First-principles data

Zn2PdO3 (P42/mmc) | r2SCAN | volume 12.1 Å³/atom
orthorhombic SnK$_2$Se$_3$ (Cmce, orthorhombic) | r2SCAN+rVV10 | volume 29.3 Å³/atom
triclinic Si$_8$BAs (P1, triclinic) | r2SCAN | volume 18.6 Å³/atom
PbFCl-type BaHCl | PBEsol | volume 22.2 Å³/atom [experiment: volume = 23.32 Å³/atom (diffraction)]
rhombohedral Bi$_2$S$_3$ (R$\bar{3}$m, rhombohedral) | r2SCAN+rVV10 | volume 26.2 Å³/atom [experiment: Bi2S3 (Pnma): volume = 25.35 Å³/atom (diffraction)]
tetragonal In$_8$IrLa$_2$ (P4/mmm, tetragonal) | r2SCAN | volume 25.2 Å³/atom [experiment: volume = 24.79 Å³/atom (293 K, diffraction)]
LiBH4 (Cc), no spin | r2SCAN | volume 8.3 Å³/atom
tetragonal ThLaB$_4$C$_4$ (P4/m, tetragonal) | r2SCAN | volume 11.3 Å³/atom
rhombohedral BeCN$_2$ (R3m, rhombohedral) | r2SCAN | volume 8.7 Å³/atom
rhombohedral InF$_3$ (R$\bar{3}$c, rhombohedral) | r2SCAN | volume 14.8 Å³/atom [experiment: volume = 15.19 Å³/atom (diffraction)]
monoclinic AgTmGe$_2$S$_4$ (Cm, monoclinic) | r2SCAN+rVV10 | volume 20.6 Å³/atom
tetragonal GaCuGeTe$_4$ (I$\bar{4}$, tetragonal) | r2SCAN+rVV10 | volume 28.9 Å³/atom
orthorhombic W$_2$BaP$_2$ (Amm2, orthorhombic) | PBE | volume 24.9 Å³/atom
CsAcGeSe4 (P21) | r2SCAN | volume 34.5 Å³/atom
FeIr3 (Cmmm) | r2SCAN | volume 13.8 Å³/atom
orthorhombic Ba$_3$Tl$_2$I$_8$ (Pnma, orthorhombic) | r2SCAN+rVV10 | volume 42.7 Å³/atom
triclinic RbAgI$_4$O$_{12}$ (P1, triclinic) | r2SCAN | volume 17.1 Å³/atom
hexagonal NbScTe$_2$ (P$\bar{6}$m2, hexagonal) | r2SCAN+rVV10 | volume 22.8 Å³/atom
ZrCuSiP (P4/nmm) | r2SCAN+rVV10 | volume 15.1 Å³/atom
GaSeCl (P63mc) | HSE06+D3 | volume 25.2 Å³/atom
rhombohedral InS (R$\bar{3}$m, rhombohedral) | r2SCAN | volume 23.8 Å³/atom [experiment: InS (Pnnm): volume = 23.29 Å³/atom (diffraction)]
trigonal SnBi$_4$S$_7$ (P$\bar{3}$m1, trigonal) | r2SCAN+rVV10 | volume 25.8 Å³/atom
PbCuScS3 (C2/m) | r2SCAN | volume 21.5 Å³/atom
tetragonal Bi$_2$YO$_4$Br (P4/mmm, tetragonal) | rev-vdW-DF2 | volume 17.4 Å³/atom [experiment: volume = 17.10 Å³/atom (diffraction)]
rhombohedral HfMgO$_3$ (R3c, rhombohedral) | LDA | volume 11.0 Å³/atom
rhombohedral Sb$_2$SeS$_2$ (R3m, rhombohedral) | r2SCAN+rVV10 | volume 25.2 Å³/atom
LiBeF3 (R-3) | r2SCAN+rVV10 | volume 14.2 Å³/atom
monoclinic MnF$_3$ (C2/c, monoclinic) | r2SCAN+U | volume 12.7 Å³/atom [experiment: volume = 12.55 Å³/atom (diffraction)]
tetragonal OsCaB (P4/nmm, tetragonal) | r2SCAN | volume 21.7 Å³/atom
NaCuAs (P4/nmm) | PBE | volume 19.1 Å³/atom
cubic RuReNb$_2$ (Fm$\bar{3}$m, cubic) | r2SCAN | volume 16.0 Å³/atom
tetragonal ReGe$_2$ (I4/mmm, tetragonal) | r2SCAN | volume 14.8 Å³/atom